Computed values

1. RaSr3Zr4O12 (I4mm): G₀W₀@r2SCAN calculated band gap by G0W0 5.37 eV
2. Sc2Tc (I4/mmm): DFT (r2SCAN) bulk modulus 81 GPa
3. InPt8Ac3 (R3m): DFT (r2SCAN) net moment 0.00 μB/atom
4. 1T-chromium disulfide: r2SCAN+rVV10 barrier to sliding 7.45 meV/Å², barrier to sliding, at the harder gap if there are two 7.45 meV/Å²
5. TiRh5 (P4/mmm): DFT (r2SCAN) bulk modulus 261 GPa
6. AuSb3 (R-3m): r2SCAN+rVV10 net moment 0.00 μB/atom
7. In2BiTe3 (Immm), (0 1 0) face: r2SCAN+rVV10 surface energy 0.35 J/m2
8. alpha-tin(II) fluoride (C2/c): r2SCAN+rVV10 volume 16.7 Å³/atom; vs expt.: volume 17.76 Å³/atom (diffraction)
9. Pa3Ge (Pm-3m): DFT (r2SCAN) net moment 0.00 μB/atom
10. BaGe4O9 (barium tetragermanate) (P321): DFT (r2SCAN) shear modulus 49 GPa, Young's modulus 126 GPa
11. GaLa5 (C2/m): DFT (r2SCAN) density 6.13 g/cm³, energy above competing phases 58 meV/atom, cohesive energy 3.94 eV/atom, states at Fermi level 1.07 per eV per atom
12. Pd3Se4 (Fd-3m), compare: mixture: PBEsol against the same mixture relaxed again energy in PBEsol above the mixture of its competing phases 22 meV per atom
13. ZrP (zirconium monophosphide) (Fm-3m), without spin polarization: DFT (r2SCAN) density 5.48 g/cm³, cohesive energy 6.05 eV/atom, states at Fermi level 0.454 per eV per atom; vs expt.: ZrP (α, Fm-3m): density 5.43 g/cm³ (X-ray)
14. GdYPt (Pnma): r2SCAN+rVV10 shear modulus 25 GPa, Young's modulus 67 GPa
15. ReSn4Hg3Ag8Se16 (P1), (0 1 1) face: r2SCAN+rVV10 surface energy 0.33 J/m2
16. TiNi16Si15O48 (P1): r2SCAN+U largest atomic moment 1.73 μB, magnetisation 0.00 T, lead of parallel spins over the best other order -1 meV per magnetic atom